formula  symmetry  case  functional  remark  result  expt.
r-BN  R3m  at 4.5 GPa  B3LYP  -  calculated E_gap 5.62 eV  BN (3-layer polytype, R3m) at ambient pressure: optical gap 5.95 eV (8 K, micro-photoluminescence)
Cd3Zn4SSe6  Cm  +1.5% uniaxial strain along [010], other dimensions held  Stillinger-Weber (force field)  -  strain energy Es 1.986 meV per atom; σ (uniaxial, tension positive) 1.726 GPa  -
CoPt₆Sn intermetallic  P4/mmm  +1% biaxial strain in the (001) plane  GGA-PBEsol  -  DOS within ~0.2 eV of EF 1.143 states/eV per atom; spin polarisation near the Fermi level -37.06 %; largest single-site spin moment (m_max) 2.176 μB; orbital magnetic moment μL of the most magnetic species 0.052 μB; strain energy Es 2.278 meV per atom; mean biaxial stress (tension positive) 2.340 GPa  -
calcium titanium tin oxide (Ca₂TiSnO₆)  Fm-3m  on the lattice of Pb2TiSnO6  HSEsol  -  calculated E_gap 4.62 eV  -
NaBaHfNbO6  F-43m  -  DFT-LDA  doubtful: it includes the strain energy of another functional's geometry  heat of formation -3.29 eV/atom  -
CuMoFe2Pt4  P4/mmm  -  TM  -  total magnetic moment per atom 0.86 Bohr magnetons per atom  -
Na₂Sb₂SeS₃  R-3m  -  GGA-PBEsol  -  average volume per atom 23.2 Å³ per atom  -
NiO  R-3m  +1.5% uniaxial strain along [1-100], other dimensions held  rigid-ion Morse (force field)  -  strain energy Es 2.156 meV per atom; σ (uniaxial, tension positive) 4.952 GPa  -
TaMnCu6  P4/mmm  on the lattice of TaMnNi6  PBEsol+DMFT  -  maximum long-time d-shell magnetic moment in the paramagnetic phase 3.338 μB; largest unscreened (instantaneous) d-shell local moment 3.494 μB  -
C6H6BFO2  P21/c  -1% biaxial strain in the (010) plane  HSE06+D3  -  unit-cell edge length a 5.563 Å; unit cell dimension b 4.980 Å; lattice parameter c 21.83 Å; volumetric mass density 1.537 g/cm^3; average nearest-neighbor distance ⟨dNN⟩ 1.128 Å; smallest first-neighbour distance of fluorine 1.356 Å  -
MgLi4P2  P42/mnm  -  MACE-MPA-0 (machine-learned potential)  -  lowest zone-center optical phonon frequency (negative if imaginary) -94.39 cm-1  -
Zn₂GeSiP₄  I-4  -  r²SCAN  -  heat of formation -0.34 eV/atom  -
AuCu₂Sn₄ intermetallic  C2/m  -  HSE  -  heat of formation -0.02 eV/atom  -
zirconium nickel phosphide (ZrNi₂P₂)  I4/mmm  -  PET-OMat-S (machine-learned potential)  -  average volume per atom 13.1 Å³ per atom  -
magnesium tin oxide (Mg₆SnO₈)  Fm-3m  -  rigid-ion Morse (force field)  -  bulk modulus B 133 GPa  -
potassium vanadium oxide (KVO₂)  C2/m  on the lattice of KCrO2  GGA-PBEsol  -  average nearest-neighbor distance ⟨dNN⟩ 2.171 Å; average distance from the V site to its 6 nearest neighbors 2.038 Å  -
CuIn₂Bi intermetallic  R3m  +2.4% biaxial strain in the (0001) plane, other dimensions held  GGA-PBEsol  -  DOS within ~0.2 eV of EF 0.450 states/eV per atom; Fermi velocity averaged over the Fermi surface 8.899 10⁵ m/s; mean biaxial stress (tension positive) 2.700 GPa  -
LaYAl₂ intermetallic  Fm-3m  -  r²SCAN  doubtful  Fermi velocity averaged over the Fermi surface 5.761 10⁵ m/s  -
HfTi₂Fe₃Co₃Ga₃  Imm2  -  r²SCAN  doubtful: the gap is so narrow that the bands may be crossed or inverted  calculated E_gap 0.07 eV  -
zirconium titanium arsenide (Zr₃TiAs₄)  P3m1  -  PBEsol+DMFT  -  maximum long-time d-shell magnetic moment in the paramagnetic phase 0.092 μB; largest unscreened (instantaneous) d-shell local moment 1.616 μB; mass enhancement m*/m 1.074  -
ZrRhGa intermetallic  Pnma  -  r²SCAN  -  average volume per atom 17.0 Å³ per atom  -
BeHgZn3Se5  C2  C2 order with 50% unlike pairs  GGA-PBEsol  -  hole effective mass mh* harmonically averaged over directions 0.208 m_e  -
CdCoAl4O8  F-43m  on the lattice of CoCuAl4O8  HSE  -  largest single-site spin moment (m_max) 2.683 μB  -
Pd₄Cu₃Sn₂ intermetallic  C2/m  -2% biaxial strain in the (100) plane  HSE  -  average volume per atom 14.8 Å³ per atom  -